First-principles data

[Tersoff (force field)] SiGe (P-6m2), -1.5% biaxial strain in the (10-10) plane: lowest zone-center optical phonon frequency (negative if imaginary) = 82.62 1/cm
[TM] InGeBi (Pnma) (remark: doubtful): near-Fermi-level density of states (DOS, window half-width ≈ 0.4 eV) = 0.477 states/eV per atom
[BEEF-vdW] YPd5Te (P4/mmm): reflectivity R(λ = 589 nm) = 54.27 %, optical constant n at 589 nm = 2.831, k at 589 nm = 3.176, optical constant n at 193 nm = 1.125, k at 193 nm = 1.896
[r2SCAN meta-GGA] SrRhO6I (P312): cell volume per atom = 14.1 Å^3/atom
[DFT-LDA] TiN (P-6m2): near-Fermi-level density of states (DOS, window half-width ≈ 0.2 eV) = 0.949 states/eV per atom, average vF = 2.361 10⁵ m/s, maximum local spin moment = 0.000 μB
[GLLB-SC] BaCuSF (P4/nmm): theoretical Eg (direct) = 3.144 eV [experimental value: band gap 3.2 eV (optical measurement)]
[r2SCAN+rVV10] Zr2AlO (P6_3/mmc), on the lattice of Ti2AlO: near-Fermi-level density of states (DOS, window half-width ≈ 0.2 eV) = 0.457 states/eV per atom
[r2SCAN+rVV10] WNi2 (C2/m): cell volume per atom = 12.1 Å^3/atom
[HSE06+D3] C6H11NO5 (P1), at 4 GPa: maximum distance from N to its first-shell neighbors = 1.051 Å, ΔV/V0 = -11.60 %
[DFT (PBEsol)] WCo6 (I4/mmm): cell volume per atom = 11.1 Å^3/atom
[MS1] CsCl-type IrAl, +1% uniaxial strain along [110] (remark: doubtful): near-Fermi-level density of states (DOS, window half-width ≈ 0.2 eV) = 0.302 states/eV per atom, average vF = 4.122 10⁵ m/s
[r2SCAN+SOC] Ti3TaC3 (Cmcm), +0.8% biaxial strain in the (010) plane: near-Fermi-level density of states (DOS, window half-width ≈ 0.4 eV) = 0.356 states/eV per atom